{"compound": "IrCo5Ni", "space_group": "I4mm, tetragonal", "system": "indium-on-iridium substitution (InIr), 1 out of 5", "method": "DFT-r2SCAN", "cell parameter a [Å]": 2.583, "c lattice constant [Å]": 24.23, "mean distance between the dopant and its 12 nearest neighbours [Å]": 2.681, "per-atom volume change ΔV/V0 [%]": 1.240}
{"compound": "NiAs-type TiSe", "space_group": "P63/mmc", "system": "Na substituting for Ti, 1 in 18", "method": "DFT-r2SCAN", "cell parameter a [Å]": 3.491, "c lattice constant [Å]": 6.666, "mean distance between the dopant and its 6 nearest neighbours [Å]": 2.685, "per-atom volume change ΔV/V0 [%]": 2.564}
{"compound": "InFeB2O6", "space_group": "R-3, rhombohedral", "system": "mercury-on-indium substitution (HgIn), 1 out of 7", "method": "DFT-r2SCAN", "remark": "not the ground state", "cell parameter a [Å]": 4.747, "c lattice constant [Å]": 15.06, "mean distance between the dopant and its 6 nearest neighbours [Å]": 2.301, "per-atom volume change ΔV/V0 [%]": 0.703}
{"compound": "Y2MnS4", "space_group": "Cmc21, orthorhombic", "method": "DFT-r2SCAN", "remark": "not the ground state", "cell parameter a [Å]": 3.789, "unit cell dimension b [Å]": 12.42, "c lattice constant [Å]": 12.84}
{"compound": "chalcopyrite ZnSiAs2", "system": "gallium-on-silicon substitution (GaSi), doped with 12.5% gallium", "method": "DFT-r2SCAN", "cell parameter a [Å]": 5.590, "c lattice constant [Å]": 11.05, "mean distance between the dopant and its 4 nearest neighbours [Å]": 2.435, "per-atom volume change ΔV/V0 [%]": 0.533}
{"compound": "Sr6Ga5N", "space_group": "R-3c, rhombohedral", "measured": "a = 7.58, c = 40.413 Å (trigonal)", "method": "DFT-r2SCAN", "cell parameter a [Å]": 7.547, "c lattice constant [Å]": 40.28}
{"compound": "Sr2CaPbTe4", "space_group": "P2/m, monoclinic", "method": "DFT-r2SCAN", "cell parameter a [Å]": 8.072, "unit cell dimension b [Å]": 4.662, "c lattice constant [Å]": 8.093}
{"compound": "Ge9Si5", "space_group": "Imm2, orthorhombic", "system": "aluminum-on-germanium substitution (AlGe) (site 1 of 9), 1 out of 18", "method": "DFT-PBEsol", "cell parameter a [Å]": 3.949, "unit cell dimension b [Å]": 3.948, "c lattice constant [Å]": 39.44, "mean distance between the dopant and its 4 nearest neighbours [Å]": 2.454, "per-atom volume change ΔV/V0 [%]": 0.463}
{"compound": "ramsdellite TiO2", "space_group": "Pnma, orthorhombic", "system": "hydrogen-on-oxygen substitution (HO) (site 2 of 2), 1 out of 16", "method": "DFT-r2SCAN", "cell parameter a [Å]": 9.462, "unit cell dimension b [Å]": 2.960, "c lattice constant [Å]": 4.926, "mean distance between the dopant and its 3 nearest neighbours [Å]": 2.039, "per-atom volume change ΔV/V0 [%]": 1.444}
{"compound": "ZnIn2Se4", "space_group": "P-42m, tetragonal", "system": "phosphorus-on-selenium substitution (PSe), 1 out of 16", "method": "DFT-r2SCAN", "cell parameter a [Å]": 5.800, "c lattice constant [Å]": 5.707, "mean distance between the dopant and its 3 nearest neighbours [Å]": 2.469, "per-atom volume change ΔV/V0 [%]": 0.064}
{"compound": "fcc Cu", "system": "substitutional cobalt (CoCu), doped with 12.5% cobalt", "method": "DFT-r2SCAN", "cell parameter a [Å]": 3.587, "mean distance between the dopant and its 12 nearest neighbours [Å]": 2.536, "per-atom volume change ΔV/V0 [%]": 0.609}
{"compound": "BaFe2P2O8", "space_group": "R-3, rhombohedral", "measured": "a = 4.873, c = 23.368 Å (293 K)", "method": "DFT-r2SCAN", "cell parameter a [Å]": 4.848, "c lattice constant [Å]": 23.54}
{"compound": "Sr3WO6", "space_group": "P21/c, monoclinic", "system": "magnesium-on-strontium substitution (MgSr) (8-fold site), doped with 16.7% magnesium", "method": "DFT-HSE06", "cell parameter a [Å]": 5.727, "unit cell dimension b [Å]": 5.927, "c lattice constant [Å]": 10.11, "mean distance between the dopant and its 8 nearest neighbours [Å]": 2.626, "per-atom volume change ΔV/V0 [%]": -4.147}
{"compound": "Ti3Pd3GeSi2", "space_group": "Imm2", "method": "DFT-r2SCAN", "cell parameter a [Å]": 4.151, "unit cell dimension b [Å]": 12.46, "c lattice constant [Å]": 5.873, "ρ [g/cm3]": 6.471, "mean distance to the closest neighbouring atom [Å]": 2.519, "average distance from Ti to its 4 nearest neighbors [Å]": 2.543}
{"compound": "HfPt2S3Se3", "space_group": "P3m1, trigonal", "method": "r2SCAN+D3(BJ)", "cell parameter a [Å]": 3.640, "c lattice constant [Å]": 16.45}
{"compound": "ZrRh2Cu", "space_group": "Fm-3m, cubic", "system": "lithium-on-copper substitution (LiCu), 1 out of 8", "method": "DFT-r2SCAN", "cell parameter a [Å]": 6.216, "mean distance between the dopant and its 8 nearest neighbours [Å]": 2.688, "per-atom volume change ΔV/V0 [%]": -0.001}
{"compound": "Mg2RhCoSb2", "space_group": "Ibam, orthorhombic", "method": "DFT-r2SCAN", "cell parameter a [Å]": 6.092, "unit cell dimension b [Å]": 12.39, "c lattice constant [Å]": 6.015, "ρ [g/cm3]": 6.641, "mean distance to the closest neighbouring atom [Å]": 2.655, "average distance from Rh to its 12 nearest neighbors [Å]": 2.823}
{"compound": "SnTa2Te6", "space_group": "P-1, triclinic", "method": "r2SCAN+D3(BJ)", "cell parameter a [Å]": 3.760, "unit cell dimension b [Å]": 8.127, "c lattice constant [Å]": 9.078, "ρ [g/cm3]": 7.907, "mean distance to the closest neighbouring atom [Å]": 2.817, "average distance from Sn to its 6 nearest neighbors [Å]": 2.939}
{"compound": "ordered Hf0.25Zr0.75S1.5Se0.5", "space_group": "Cm, monoclinic", "system": "bismuth-on-selenium substitution (BiSe) (site 1 of 2), doped with 25% bismuth", "method": "r2SCAN+D3(BJ)", "cell parameter a [Å]": 25.36, "unit cell dimension b [Å]": 3.661, "c lattice constant [Å]": 6.383, "mean distance between the dopant and its 3 nearest neighbours [Å]": 3.034, "per-atom volume change ΔV/V0 [%]": 2.057}
{"compound": "CsNa2P", "space_group": "Pmmn, orthorhombic", "method": "DFT-r2SCAN", "cell parameter a [Å]": 4.971, "unit cell dimension b [Å]": 6.982, "c lattice constant [Å]": 7.366}
{"compound": "Ta6NbN7", "space_group": "Pm, monoclinic", "method": "DFT-r2SCAN", "cell parameter a [Å]": 5.091, "unit cell dimension b [Å]": 2.883, "c lattice constant [Å]": 10.60}
{"compound": "PtNi2Si3", "space_group": "R3m, rhombohedral", "system": "aluminum-on-silicon substitution (AlSi) (site 1 of 3), 1 out of 12", "method": "DFT-r2SCAN", "cell parameter a [Å]": 3.721, "c lattice constant [Å]": 20.49, "mean distance between the dopant and its 10 nearest neighbours [Å]": 2.649, "per-atom volume change ΔV/V0 [%]": 0.570}
{"compound": "Mn3Co4Pt", "space_group": "P-4m2, tetragonal", "system": "iron-on-cobalt substitution (FeCo) (site 2 of 3), 1 out of 16", "method": "DFT-PBEsol", "remark": "doubtful", "cell parameter a [Å]": 3.581, "c lattice constant [Å]": 7.071, "mean distance between the dopant and its 12 nearest neighbours [Å]": 2.479, "per-atom volume change ΔV/V0 [%]": 0.161}
{"compound": "LiInW2O8", "space_group": "C2/c", "measured": "a = 9.581, b = 11.591, c = 4.957 Å (293 K, powder X-ray diffraction, on the paper's own axes)", "method": "DFT-HSE06", "cell parameter a [Å]": 9.620, "unit cell dimension b [Å]": 11.73, "c lattice constant [Å]": 4.937}
{"compound": "stannite Ag2ZnSnS4", "system": "cadmium-on-silver substitution (CdAg), 1 out of 8", "method": "DFT-r2SCAN", "cell parameter a [Å]": 5.551, "c lattice constant [Å]": 12.06, "mean distance between the dopant and its 4 nearest neighbours [Å]": 2.550, "per-atom volume change ΔV/V0 [%]": 1.367}
{"compound": "Zr2VSe6", "system": "antimony-on-selenium substitution (Sb_Se) in a sheet, 1 out of 24", "method": "DFT-PBEsol", "cell parameter a [Å]": 6.205, "thickness d from the bottommost to the topmost atom [Å]": 3.571, "mean distance between the dopant and its 3 nearest neighbours [Å]": 2.887, "relative variation of the area per atom [%]": -0.703}
{"compound": "Mg2Ni3P", "space_group": "P63/mmc", "method": "DFT-r2SCAN", "cell parameter a [Å]": 4.912, "c lattice constant [Å]": 7.224, "ρ [g/cm3]": 5.625, "mean distance to the closest neighbouring atom [Å]": 2.418, "minimum distance between any two atoms [Å]": 2.300}
{"compound": "NaTaO3", "space_group": "R3c, rhombohedral", "measured": "NaTaO3 (Pnma): density 7.127 g/cm³ (single crystal)", "method": "DFT-r2SCAN", "cell parameter a [Å]": 5.485, "c lattice constant [Å]": 13.62, "ρ [g/cm3]": 7.071, "average distance from Ta to its 6 nearest neighbors [Å]": 1.983}
{"compound": "α-SnS", "space_group": "Pnma, orthorhombic", "system": "sodium-on-tin substitution (NaSn), 1 out of 16", "method": "DFT-r2SCAN", "cell parameter a [Å]": 11.43, "unit cell dimension b [Å]": 3.922, "c lattice constant [Å]": 4.477, "mean distance between the dopant and its 3 nearest neighbours [Å]": 2.803, "per-atom volume change ΔV/V0 [%]": -2.263}
{"compound": "Ag2HgGeS3Te", "space_group": "Cm, monoclinic", "system": "phosphorus-on-tellurium substitution (PTe), 1 out of 4", "method": "DFT-r2SCAN", "cell parameter a [Å]": 8.278, "unit cell dimension b [Å]": 7.971, "c lattice constant [Å]": 7.184, "mean distance between the dopant and its 4 nearest neighbours [Å]": 2.419, "per-atom volume change ΔV/V0 [%]": -2.257}
{"compound": "Hf6BGe2", "space_group": "P31m, trigonal", "method": "DFT-r2SCAN", "cell parameter a [Å]": 7.276, "c lattice constant [Å]": 3.573}
{"compound": "La2Rh3CuAl4", "space_group": "P-4m2, tetragonal", "system": "platinum-on-copper substitution (PtCu), 1 out of 4", "method": "DFT-r2SCAN", "cell parameter a [Å]": 4.283, "c lattice constant [Å]": 10.30, "mean distance between the dopant and its 4 nearest neighbours [Å]": 2.500, "per-atom volume change ΔV/V0 [%]": 0.148}